Formula, Symmetry, System, Theory, Result, experimental value
tetragonal NbN, I4₁md, biaxially strained by +1.2% in the (001) plane, r2SCAN, a-axis lattice constant 2.939 angstrom; c-axis length 10.25 angstrom; mass per unit volume 8.018 g cm⁻³; average nearest-neighbor distance 2.240 angstrom; shortest center-to-vertex distance in the Nb coordination polyhedron 2.240 angstrom; longest Nb bond length in the first coordination shell 2.268 angstrom, "unstrained NbN (δ, cubic, B1 (rock-salt), Fm-3m): density = 8.47 g/cm³ (calculated from X-ray lattice constants)"
Cu2Sb-type MnAlGe, P4/nmm, -, r2SCAN, a-axis lattice constant 3.859 angstrom; c-axis length 5.977 angstrom; mass per unit volume 5.767 g cm⁻³; average nearest-neighbor distance 2.521 angstrom; shortest center-to-vertex distance in the Mn coordination polyhedron 2.561 angstrom; longest Mn bond length in the first coordination shell 2.728 angstrom, "a = 3.91, c = 5.943 Å (tetragonal, X-ray diffraction), density = 5.65 g/cm³ (tetragonal)"
V6RhGa, Pm-3, -, r2SCAN, a-axis lattice constant 4.746 angstrom; mass per unit volume 7.428 g cm⁻³; average nearest-neighbor distance 2.423 angstrom, -
hexagonal Ta₄V₃, P6/mmm, -, r2SCAN, a-axis lattice constant 4.970 angstrom; c-axis length 5.290 angstrom; mass per unit volume 12.86 g cm⁻³; average nearest-neighbor distance 2.619 angstrom, -
rhombohedral SnTe, R-3m, biaxially strained by -0.75% in the (0001) plane, r2SCAN+rVV10, a-axis lattice constant 4.265 angstrom; c-axis length 25.39 angstrom; mass per unit volume 6.134 g cm⁻³; average nearest-neighbor distance 2.926 angstrom; shortest center-to-vertex distance in the Sn coordination polyhedron 2.926 angstrom; longest Sn bond length in the first coordination shell 2.926 angstrom, unstrained SnTe (Fm-3m): density = 6.45 g/cm³ (298 K)
RbNa2SbO4, I-42m, +3% biaxial strain in the (001) plane, r2SCAN, a-axis lattice constant 6.130 angstrom; c-axis length 7.440 angstrom; mass per unit volume 3.768 g cm⁻³; average nearest-neighbor distance 2.150 angstrom; shortest center-to-vertex distance in the Rb coordination polyhedron 2.968 angstrom; longest Rb bond length in the first coordination shell 3.082 angstrom, -
tetragonal Al₃PAs₂, I-4m2, biaxially strained by +1% in the (001) plane, r2SCAN, a-axis lattice constant 4.006 angstrom; c-axis length 16.64 angstrom; mass per unit volume 3.254 g cm⁻³; average nearest-neighbor distance 2.428 angstrom; shortest center-to-vertex distance in the As coordination polyhedron 2.454 angstrom; longest As bond length in the first coordination shell 2.455 angstrom, -
Cu2HfP2, P-3m1, -, r2SCAN, a-axis lattice constant 3.781 angstrom; c-axis length 6.135 angstrom; mass per unit volume 8.033 g cm⁻³; average nearest-neighbor distance 2.371 angstrom; shortest center-to-vertex distance in the Cu coordination polyhedron 2.299 angstrom; longest Cu bond length in the first coordination shell 2.381 angstrom, "a = 3.799, c = 6.16 Å (powder)"
B2 CsAu, -, -, r2SCAN, a-axis lattice constant 4.279 angstrom; mass per unit volume 6.992 g cm⁻³; average nearest-neighbor distance 3.706 angstrom, "a = 4.263 Å (X-ray diffraction), density = 7.065 g/cm³ (CsCl type)"
NiAs-type BaO, P6₃/mmc, -, r2SCAN, a-axis lattice constant 3.787 angstrom; c-axis length 6.617 angstrom; mass per unit volume 6.197 g cm⁻³; average nearest-neighbor distance 2.742 angstrom, "BaO (halite, Fm-3m): density = 6.09 g/cm³ (calculated from molar volume)"
hexagonal KSrCO₃F, P-6m2, biaxially strained by -1% in the (0001) plane, r2SCAN, a-axis lattice constant 5.200 angstrom; c-axis length 4.732 angstrom; mass per unit volume 3.083 g cm⁻³; average nearest-neighbor distance 1.832 angstrom; shortest center-to-vertex distance in the K coordination polyhedron 2.918 angstrom; longest K bond length in the first coordination shell 3.002 angstrom, "unstrained KSrCO3F (P-6m2): a = 5.26, c = 4.696 Å"
orthorhombic Mn₆GaSn₂Si₃, Cmmm, at a pressure of 8 GPa, PBEsol, a-axis lattice constant 3.984 angstrom; lattice parameter b 11.92 angstrom; c-axis length 6.122 angstrom; mass per unit volume 8.235 g cm⁻³; average nearest-neighbor distance 2.424 angstrom; shortest center-to-vertex distance in the Mn coordination polyhedron 2.353 angstrom, -
C54 RuAl₂, -, biaxially strained by -2% in the (001) plane, r2SCAN, a-axis lattice constant 4.612 angstrom; lattice parameter b 7.820 angstrom; c-axis length 8.870 angstrom; mass per unit volume 6.438 g cm⁻³; average nearest-neighbor distance 2.577 angstrom; shortest center-to-vertex distance in the Ru coordination polyhedron 2.577 angstrom, "RuAl2 (orthorhombic TiSi2 type, Fddd): a = 8.011, b = 4.716, c = 8.788 Å (ceramic, powder XRD, on the paper's own axes); unstrained RuAl2 (Fddd): density = 6.206 g/cm³ (X-ray)"
trigonal La₃LuO₆, P3m1, at a pressure of 15 GPa, HSE06, a-axis lattice constant 3.776 angstrom; c-axis length 11.33 angstrom; mass per unit volume 8.163 g cm⁻³; average nearest-neighbor distance 2.295 angstrom; shortest center-to-vertex distance in the Lu coordination polyhedron 2.112 angstrom; longest Lu bond length in the first coordination shell 2.220 angstrom, -
hexagonal Pd₂Si₃, P6₃/mmc, "ε_[0001] = +1.2%, uniaxial", r2SCAN, a-axis lattice constant 3.844 angstrom; c-axis length 12.34 angstrom; mass per unit volume 6.246 g cm⁻³; average nearest-neighbor distance 2.470 angstrom; shortest center-to-vertex distance in the Si coordination polyhedron 2.440 angstrom; longest Si bond length in the first coordination shell 2.613 angstrom, -
rhombohedral MgZnSeTe, R3m, -, r2SCAN, a-axis lattice constant 4.279 angstrom; c-axis length 20.91 angstrom; mass per unit volume 4.451 g cm⁻³; average nearest-neighbor distance 2.539 angstrom, -
Hf3TiCN3, P4mm, -, r2SCAN, a-axis lattice constant 3.185 angstrom; c-axis length 8.984 angstrom; mass per unit volume 11.61 g cm⁻³; average nearest-neighbor distance 2.183 angstrom, -
rhombohedral CaB₂HfO₆, R-3c, biaxially strained by -1.2% in the (0001) plane, r2SCAN, a-axis lattice constant 4.843 angstrom; c-axis length 33.11 angstrom; mass per unit volume 4.981 g cm⁻³; average nearest-neighbor distance 1.544 angstrom; shortest center-to-vertex distance in the B coordination polyhedron 1.372 angstrom; longest B bond length in the first coordination shell 1.372 angstrom, -
orthorhombic B₃P₂Sb, Imm2, -, r2SCAN, a-axis lattice constant 3.362 angstrom; lattice parameter b 10.10 angstrom; c-axis length 4.782 angstrom; mass per unit volume 4.422 g cm⁻³; average nearest-neighbor distance 2.002 angstrom; mean separation ⟨d⟩ between phosphorus and its 4 closest neighbors 1.988 angstrom, -
monoclinic Ca₂ZnRu₂, C2/m, -, r2SCAN, a-axis lattice constant 6.653 angstrom; lattice parameter b 9.329 angstrom; c-axis length 4.519 angstrom; mass per unit volume 5.606 g cm⁻³; average nearest-neighbor distance 2.681 angstrom; mean separation ⟨d⟩ between ruthenium and its 10 closest neighbors 2.882 angstrom, -
orthorhombic RbTlGeCl₅Br, Imm2, -, r2SCAN, a-axis lattice constant 7.036 angstrom; lattice parameter b 7.099 angstrom; c-axis length 10.03 angstrom; mass per unit volume 4.109 g cm⁻³; average nearest-neighbor distance 2.599 angstrom, -
cubic LiPdGa₂, Fm-3m, -, r2SCAN, a-axis lattice constant 6.108 angstrom; mass per unit volume 7.369 g cm⁻³; average nearest-neighbor distance 2.645 angstrom, a = 6.055 Å (diffraction)
monoclinic Ba₂CoGe, Cm, -, PBEsol, a-axis lattice constant 7.278 angstrom; lattice parameter b 4.203 angstrom; c-axis length 9.049 angstrom; mass per unit volume 5.062 g cm⁻³; average nearest-neighbor distance 2.827 angstrom; mean separation ⟨d⟩ between cobalt and its 3 closest neighbors 2.426 angstrom, -
rhombohedral SiSbTe₃, R-3, -, r2SCAN+D3(BJ), a-axis lattice constant 7.199 angstrom; c-axis length 21.63 angstrom; mass per unit volume 5.465 g cm⁻³; average nearest-neighbor distance 2.592 angstrom; average distance from Te to the nearest atom 2.521 angstrom, "a = 7.167, c = 21.186 Å (single crystal, 293 K, single-crystal X-ray diffraction)"